First-principles data

Task: estimate the r2SCAN+rVV10 result for NiRhSb6 (space group C2/m).
Answer: volume 24 Å³ per atom

Q: What does DFT-r2SCAN give for CuNi4Sb3Y2 (space group P-4m2)?
A: The volume is 18 Å³ per atom.

Task: estimate the r2SCAN+rVV10 result for Ag2RbS4Sb (space group I-42m).
Answer: volume 25 Å³ per atom
Experimentally, Ag2RbS4Sb (P3221) has a volume of 26.49 Å³/atom (diffraction).

Task: estimate the DFT-r2SCAN result for MnNi9Sb2 (space group P4/mmm).
Answer: volume 12 Å³ per atom

Task: estimate the DFT-r2SCAN result for As3Ba2Li5 (space group Cmc21).
Answer: volume 24 Å³ per atom

Task: estimate the DFT-r2SCAN result for NiPd6Zn2 (space group Fmmm).
Answer: volume 14 Å³ per atom

Task: estimate the DFT-r2SCAN result for Au4Ga3Sn3 (space group P3m1).
Answer: volume 21 Å³ per atom

Q: What does DFT-r2SCAN give for CNi2RuSc (space group P4/mmm)?
A: The volume is 12 Å³ per atom.